First-principles data

crystal, space group, functional, bulk modulus calculated with the HSE06 hybrid functional [GPa], elastic shear modulus μ at the HSE06 level [GPa], Young's modulus E from the HSE06 hybrid functional [GPa], lab value
Mg₃WN₄, "Pmn2₁, orthorhombic", hybrid DFT (HSE06), 131, 63, 162, -
Hg2SiO4, Fddd, HSE06+D3, 78, 26, 70, -
chalcopyrite MgSnAs2, I-42d, hybrid DFT (HSE06), 53, 25, 66, -
YAg, Pm-3m, hybrid DFT (HSE06), 67, 30, 78, "bulk modulus = 70.1 GPa (single crystal, from measured single-crystal elastic constants)"
Mg₂VN₃, "Cmc2₁, orthorhombic", hybrid DFT (HSE06), 140, 61, 160, -
ilmenite-type ZnGeO₃, "R3̄, rhombohedral", hybrid DFT (HSE06), 190, 61, 164, -
spinel Ni₂GeO₄, -, hybrid DFT (HSE06), 207, 92, 241, bulk modulus = 203 GPa
MoO(PO4), Cc, hybrid DFT (HSE06), 55, 40, 96, -